DFT results

tetragonal ThZnAsN [#129] by r2SCANh -> net spin moment 0.00 μB per atom
orthorhombic Lu₂Fe₃O₇ (lutetium iron oxide) [#58] by DFT (r2SCAN) -> formation energy per atom -2.53 eV atom⁻¹
WMoSe4 [Pmma] by r2SCAN+rVV10 -> formation energy per atom -0.69 eV atom⁻¹
tetragonal Ba₂ZrSe₂S₂ [#139] by hybrid DFT (HSE06) -> calculated min. direct gap 1.17 eV, calculated Eg (with SOC) 1.07 eV, volumetric mass density 4.79 g/cm³, energy relative to the most stable decomposition products -24 meV/atom
tetragonal NaLa₂Al₃Hf₂O₁₂ [#142] by an estimate of Ce³⁺'s light (PBEsol ΔSCF and a learned potential's force constants, scaled to measurement) -> estimated Ce³⁺ 5d→4f emission energy 2.72 eV
orthorhombic In₄Ga₂SbAs₅ [#25] by DFT (r2SCAN) -> bulk modulus B0 58 GPa
monoclinic Li₂MgHfO₄ (lithium magnesium hafnium oxide) [#13] by an optimally tuned hybrid with spin-orbit coupling -> calculated VBM–CBM gap 7.80 eV
YPaO4 [Fd-3m] by hybrid DFT (HSE06) -> calculated min. direct gap 4.49 eV
tetragonal HgZn₁₅Ga₂Al₂S₁₆Cl₁₂ [#81] by r2SCAN+rVV10 -> formation energy per atom -1.14 eV atom⁻¹
orthorhombic CsAlAs₄ (cesium aluminum arsenide) [#62] by hybrid DFT (HSE06) -> calculated VBM–CBM gap 0.82 eV
NiRh2 [Immm], (001) surface by DFT (r2SCAN) -> specific surface energy 2.35 J m⁻²
rhombohedral Y-Zn-Al compound Y₂Zn₁₆Al [#160] by DFT (r2SCAN) -> bulk modulus B0 96 GPa
monoclinic ZnZrSn₅O₁₃ (zinc zirconium tin oxide) [#12] by hybrid DFT (HSE06) -> V/N 12.3 Å^3/atom
rhombohedral NiCr₃Ru₄(BO₃)₈ [#148], species: H2 by DFT (r2SCAN) -> exothermicity of the H₂ uptake reaction 1.84 eV per molecule, first-step gravimetric H₂ capacity 0.19 %
rhombohedral Tl₂SrTe₂ (thallium strontium telluride) [#166], Hᵢ by r2SCAN, against HSE06's band edges -> defect donor level below the conduction band edge 1.20 eV, acceptor level position above Ev 0.35 eV, deepest defect energy level (above the VBM or below the CBM, whichever is closer) 0.35 eV, formation energy of interstitial H⁺ with the Fermi level at the valence band maximum 1.62 eV
orthorhombic RaHfN₂ (radium hafnium nitride) [#64] by r2SCAN+rVV10 -> net spin moment 0.00 μB per atom
trigonal ZnFe₃Ga₂₈N₃₂ (zinc iron gallium nitride) [#156] by DFT-PBEsol -> V/N 11.4 Å^3/atom
rhombohedral NaSc₂Zr₂C₃Cl₂ [#166] by r2SCAN+rVV10 -> formation energy per atom -1.41 eV atom⁻¹
tetragonal LiAg₂SbS₄ [#82], neutral V_Ag by r2SCAN+rVV10 -> vacancy-induced change in total magnetic moment 0.00 Bohr magnetons
tetragonal CoSiN₂ [#122] by HSE06+D3 -> calculated min. direct gap 3.51 eV, volumetric mass density 4.74 g/cm³, energy relative to the most stable decomposition products -168 meV/atom
ScZr3O [Pm-3m] by DFT (r2SCAN) -> V/N 18.8 Å^3/atom
tetragonal W-Ir-Hg compound WIr₈Hg(001) slab [#139] by DFT (r2SCAN) -> WF 4.16 eV
Sn(CN2)2 [Pbcn], (010) surface by r2SCAN+rVV10 -> specific surface energy 0.62 J m⁻²
triclinic Mo₂Sb₂O₁₁ [#2] by hybrid DFT (HSE06) -> calculated VBM–CBM gap 2.62 eV